First-principles data

Within GGA-PBEsol, trigonal Al3NPAs(11-20) (space group P3m1) (5.5 Å slab) is found to have a calculated lowest direct bandgap of 0.639 eV.
Within PBE+D3(BJ), orthorhombic SnSeS (space group Imma) is found to have a calculated lowest direct bandgap of 0.429 eV.
Within HSE06 hybrid DFT, orthorhombic Mg6SiSn2(001) (space group Immm) (21.0 Å slab) is found to have a calculated lowest direct bandgap of 0.472 eV.
Within GGA-PBEsol, wurtzite ZnTe (space group P63mc) is found to have a calculated lowest direct bandgap of 1.046 eV. As measured, ZnTe (P63mc) has a band gap of 2.3 eV (nanostructure, micro-photoluminescence of single nanowires at room temperature).
orthorhombic InGaAlSb3 (space group Imm2) was studied in PBE+D3, where its calculated lowest direct bandgap equals 0.256 eV.
trigonal MgCdAsCl(11-20) (space group P3m1) (6.6 Å slab) was studied in HSE06 hybrid DFT, where its calculated lowest direct bandgap equals 1.471 eV.
The (010) surface of Ge2N2O (space group Cmc21) (11.7 Å film) was studied in HSE06@PBE, where its calculated lowest direct bandgap equals 2.985 eV.
chalcopyrite ZnSiP2 (space group I-42d) was studied in HSE06@PBE, where its calculated lowest direct bandgap equals 2.009 eV. When it is measured, the smallest direct gap is 2.96 eV (300 K, electroreflectance).